Calculated properties

Task: estimate the optB86b-vdW result for the (0001) face of D024 Pt3Ti (4.5 Å thin film).
Answer: work function 5.60 eV
Experiment gives Pt3Ti (Pm-3m) a work function of 5.02 eV (single crystal, (111) face, ultraviolet photoelectron spectroscopy).